Ru5Rh [P-6m2] by PBEsol -> room-temperature resistivity 8 micro-ohm cm
rock-salt TaC, at p = 12 GPa by PBEsol -> room-temperature resistivity 13 micro-ohm cm [experiment: TaC (cubic (A1), Fm-3m) at ambient pressure: resistivity = 25 μΩ cm]
AlAg2Ti [P4mm] by PBEsol -> room-temperature resistivity 17 micro-ohm cm
rock-salt TiC [Fm-3m], +3.38% shear, axes [110] and [001] by PBEsol -> room-temperature resistivity 12 micro-ohm cm [experiment: unstrained TiC (Fm-3m): resistivity = 68 μΩ cm (295 K, handbook value)]
AlCuAgTi [P4mm] by PBEsol -> room-temperature resistivity 17 micro-ohm cm
fluorite-type LaH2 [Fm-3m], +1% biaxial strain in the (001) plane by PBEsol -> room-temperature resistivity 17 micro-ohm cm [experiment: unstrained LaH2 (Fm-3m): resistivity = 30 μΩ cm (295 K)]
Nb2CAs MAX phase [P63/mmc] by PBEsol -> room-temperature resistivity 17 micro-ohm cm [experiment: resistivity = 130 μΩ cm (211 MAX phase, 300 K)]
NiZr2 [I4/mcm] by PBEsol -> room-temperature resistivity 66 micro-ohm cm
Cu [Fm-3m] by PBEsol -> room-temperature resistivity 2 micro-ohm cm [experiment: resistivity = 1.673 μΩ cm (DC)]
B2 LiMg [Pm-3m] by r2SCAN -> room-temperature resistivity 6 micro-ohm cm
L12 AgPt3 [Pm-3m] by PBEsol -> room-temperature resistivity 7 micro-ohm cm
CsCl-type AgLi [Pm-3m] by r2SCAN -> room-temperature resistivity 8 micro-ohm cm
Rb [Im-3m], at 6 GPa by PBEsol -> room-temperature resistivity 9 micro-ohm cm [experiment: Rb (bcc, Im-3m) at ambient pressure: resistivity = 12.5 μΩ cm (293 K)]
AgCuTi2 [P4/mmm] by PBEsol (remark: doubtful) -> room-temperature resistivity 26 micro-ohm cm
Hf2CN [P4/mmm] by PBEsol -> room-temperature resistivity 11 micro-ohm cm
ε-TiH2 [I4/mmm] by PBEsol (remark: doubtful) -> room-temperature resistivity 24 micro-ohm cm [experiment: TiH2 (Fm-3m): resistivity = 71 μΩ cm (polycrystal, 298 K, AC impedance at 10 Hz)]
Ti [P6/mmm], +2.25% shear, axes [11-20] and [0001] by PBEsol -> room-temperature resistivity 52 micro-ohm cm [experiment: unstrained Ti (P63/mmc): resistivity = 42 μΩ cm (bulk)]
γ-VH2 by PBEsol -> room-temperature resistivity 12 micro-ohm cm
TaZrCN [P3m1] by PBEsol -> room-temperature resistivity 19 micro-ohm cm
CrB-type NbB by r2SCAN -> room-temperature resistivity 10 micro-ohm cm [experiment: resistivity = 64.5 μΩ cm (CrB type, ceramic, hot-pressed)]
NbHfC2 [I41/amd], lattice fixed to that of HfZrC2 by PBEsol -> room-temperature resistivity 36 micro-ohm cm
B11 TiAu [P4/nmm] by PBEsol -> room-temperature resistivity 15 micro-ohm cm
1T-PdTe2, under biaxial strain of +1.6% in the (0001) plane by r2SCAN -> room-temperature resistivity 25 micro-ohm cm [experiment: unstrained PdTe2 (CdI2 type, P-3m1): resistivity = 60 μΩ cm (ceramic, 300 K, electrical resistivity)]
MoP [P-6m2], +0.75% uniaxial strain along [1-100] by PBEsol -> room-temperature resistivity 10 micro-ohm cm
AlB2-type TiB2 [P6/mmm] by r2SCAN -> room-temperature resistivity 7 micro-ohm cm [experiment: resistivity = 9 μΩ cm (298 K)]
B2 AlCo [Pm-3m], at p = 15 GPa by r2SCAN -> room-temperature resistivity 3 micro-ohm cm [experiment: AlCo (Pm-3m) at ambient pressure: resistivity = 16.6 μΩ cm]
α-Ta2C [P-3m1] by r2SCAN -> room-temperature resistivity 14 micro-ohm cm [experiment: resistivity = 49 μΩ cm (293 K)]
hcp Hf, +4.5% shear, axes [0001] and [11-20] by PBEsol -> room-temperature resistivity 34 micro-ohm cm [experiment: unstrained Hf (P63/mmc): resistivity = 29.4 μΩ cm (273 K, electrical conductivity)]
SnAg2Au [P-6m2] by PBEsol -> room-temperature resistivity 9 micro-ohm cm
GaAlNa [P4/nmm] by PBEsol (remark: doubtful) -> room-temperature resistivity 21 micro-ohm cm
Pd [Fm-3m], +1.12% shear, axes [110] and [001] by PBEsol -> room-temperature resistivity 8 micro-ohm cm [experiment: unstrained Pd (Fm-3m): resistivity = 10.8 μΩ cm (293 K)]
rock-salt LaS [Fm-3m] by r2SCAN -> room-temperature resistivity 18 micro-ohm cm [experiment: resistivity = 30 μΩ cm (NaCl type)]